Simulation summary

PtPd3 (R-3m) was studied in HSE12s, where its V/N equals 14.9 Å³ per atom.
Within PET-MAD-S 1.6 (machine-learned potential), CTiV (P-3m1) (4 + 4 superlattice) is found to have a V/N of 11.9 Å³ per atom.
Within WC, cubic Ag2CuIn (F-43m) is found to have a V/N of 16.7 Å³ per atom.
TaNbGa2 (Pm) was studied in HISS, where its V/N equals 16.1 Å³ per atom.
Within r2SCAN, monoclinic Ca5O6V (C2/m) (remark: not the ground state) is found to have a V/N of 13.0 Å³ per atom.
Within r²SCAN+D3(BJ), orthorhombic N6Sr (Fddd) is found to have a V/N of 14.7 Å³ per atom.
MnFe2Ni (R-3m) was studied in MACE-MPA-0 (machine-learned potential), where its V/N equals 11.2 Å³ per atom.
Within r2SCAN, FeB-type titanium monosilicide (Pnma) ((001) in-plane biaxial strain of +1%) is found to have a V/N of 15.0 Å³ per atom.
Within PBEsol, orthorhombic BaGa2Se2Te2 (Cccm) is found to have a V/N of 31.4 Å³ per atom.
tetragonal Cs5CuO2Te (P4/mmm) was studied in MACE-MPA-0 (machine-learned potential), where its V/N equals 38.8 Å³ per atom.
MgCoGe (P4/nmm) (-0.75% biaxial strain in the (001) plane) was studied in optPBE-vdW, where its V/N equals 15.5 Å³ per atom.
orthorhombic CuIn3La4 (Pmm2) (ε_[010] = -0.5%, uniaxial) was studied in HISS+SOC, where its V/N equals 31.4 Å³ per atom.
trigonal Ga3NPSb (P3m1) (under 8 GPa) was studied in r2SCAN, where its V/N equals 18.2 Å³ per atom.
hexagonal BaPtZn (P-6m2) was studied in r2SCAN, where its V/N equals 26.1 Å³ per atom.
FePdP (P4/nmm) was studied in rev-vdW-DF2 (remark: doubtful), where its V/N equals 12.7 Å³ per atom.
Within MS1, tetragonal AlInSb2 (P-4m2) is found to have a V/N of 32.3 Å³ per atom.
Within PET-OMat-S (machine-learned potential), trigonal CCrTa (P3m1) ((11-20) in-plane biaxial strain of +0.75%) is found to have a V/N of 12.1 Å³ per atom.
Within r²SCAN+D3(BJ)-ATM, VTiSiC3 (P3m1) (at 3 GPa) is found to have a V/N of 11.3 Å³ per atom.
Within B3PW91, rhombohedral MgO6Pt2Zn (R3) is found to have a V/N of 10.6 Å³ per atom.
C15 ZrCo2 (Fd-3m) (+0.8% uniaxial strain along [001]) was studied in EAM (force field), where its V/N equals 13.9 Å³ per atom. In the lab, unstrained ZrCo2 (Fd-3m) shows a volume of 13.89 Å³/atom (diffraction).
Within MS-B86bl, trigonal Ag2BiGaO4 (P-3m1) is found to have a V/N of 15.1 Å³ per atom.
Ga3P2As (Pmn21) was studied in PET-OMAD-S (machine-learned potential), where its V/N equals 20.9 Å³ per atom.
Within rev-vdW-DF2, orthorhombic Cd3SSeTe (Imm2) is found to have a V/N of 30.2 Å³ per atom.
Within r2SCAN, tetragonal yttrium nickel borocarbide (YNi2B2C) (I4/mmm) ((100) in-plane biaxial strain of -2.4%) is found to have a V/N of 10.5 Å³ per atom.
Within EAM (force field), NiCu3Al2 (P-3m1) is found to have a V/N of 13.4 Å³ per atom.
Cu2CdPbS2Se2 (Fmm2) was studied in PET-OMat-S (machine-learned potential), where its V/N equals 24.3 Å³ per atom.
Hf4AuN2S (P-6m2) was studied in PBEsol, where its V/N equals 14.7 Å³ per atom.
Within r²SCAN0, rhombohedral potassium tin tribromide (KSnBr3) (R3c) is found to have a V/N of 39.4 Å³ per atom.
Within r2SCAN, monoclinic GeSn (Cm) is found to have a V/N of 27.5 Å³ per atom.
Within GAM, cubic Cr2Ta (Fd-3m) is found to have a V/N of 13.7 Å³ per atom. Experimentally, Cr2Ta (P63/mmc) has a volume of 14.11 Å³/atom (diffraction).
anatase TiO2 (I41/amd) was studied in r2SCAN, where its V/N equals 11.4 Å³ per atom. In the lab, TiO2 (I41/amd) shows a volume of 11.17 Å³/atom (diffraction).
Ti4C3 (Cmmm) was studied in r2SCAN, where its V/N equals 11.5 Å³ per atom.